Formula  Symmetry  Case  Method  Remark  Result  experiment
Ga2InBAs4  Pm, No. 6  Sn atom occupying a Ga lattice site (site 1 of 2), substituted fraction x = 1/8  PBEsol  -  unit-cell edge length a 6.516 angstrom; unit-cell edge length b 3.908 angstrom; lattice parameter c 6.899 angstrom; mean distance between the dopant and its 4 nearest neighbours 2.677 angstrom; per-atom volume change ΔV/V0 1.762 %  -
AlGa3Te2SeS  P3m1, No. 156  -  HSEsol  -  calculated Eg 1.17 eV  -
Na2TaNbO6  R3, No. 146  -  r²SCAN  doubtful  hole effective mass mh* harmonically averaged over directions 3.438 m₀  -
AlYO3  P3m1  (11-20) surface, 5.0 Å film  PBE  -  calculated Eg 3.54 eV  -
SrPtIn2  Cmcm  (001) surface, 15.7 Å film  PBEsol  -  average nearest-neighbor distance 2.837 angstrom; height difference between the highest and lowest nuclei in the film 14.79 angstrom; minimum interatomic distance 2.747 angstrom  -
antifluorite lithium sulfide  -  Cd atom occupying a Li lattice site, substituted fraction x = 1/32  PBEsol  -  total magnetization of the cell 1 μB; largest on-site spin moment 0.170 μB  -
GaAl4As5  Imm2  (100) surface, 8.1 Å film  r²SCAN  -  EA 4.06 eV  -
sodium chromite  C2/m, No. 12  -  PBE  -  unit-cell edge length a 5.136 angstrom; unit-cell edge length b 3.018 angstrom; lattice parameter c 5.652 angstrom  -
tungsten  Im-3m, No. 229  neutral W interstitial, 32-atom host supercell, chemical potentials taken from the elemental phases  PBE  doubtful: it includes the strain energy of another functional's geometry  ΔEf 13.84 eV  -
Al2O3  -  (0001) film, about 11 Å thick, with In for the outermost Al  PBEsol  -  average nearest-neighbor distance 1.844 angstrom; geometric thickness (center to center of the outermost atoms) 9.601 angstrom; separation between a replacement atom and the closest atom in the rest of the thin film 1.954 angstrom  -
silver aluminium sulfide (11-20) surface  P3m1, No. 156  12.2 Å thin film  r²SCAN  -  IP 6.02 eV  -
W2Mo2SeS7  Cm, No. 8  neutral vacancy on the S sublattice (site 4 of 7), 24-atom supercell  PBE  -  calculated maximum gap around the Fermi energy 0.561 eV; calculated HOMO-LUMO gap 0.561 eV  -
CoNi2  -  (0001)-oriented film, t_film ≈ 12 Å, surface ∥ parent {111}_cubic, outermost Ni → Pt  optB88-vdW  -  magnetic moment per atom 0.87 Bohr magnetons per atom  -
AuAgZn2  Fm-3m, No. 225  neutral vacancy on the Zn sublattice, 32-atom supercell  revTPSS  -  electronic DOS in a window of about ±0.4 eV centered on the Fermi energy 0.257 states/eV per atom  -
tetragonal hafnia  -  -  LDA  -  V/N 10.6 Å3/atom  HfO2 (P21/c): volume = 11.53 Å³/atom (diffraction)
CoNiAlAs  Pmc21  -  AM05  doubtful: it includes the strain energy of another functional's geometry  formation energy from the elements -0.33 eV atom⁻¹  -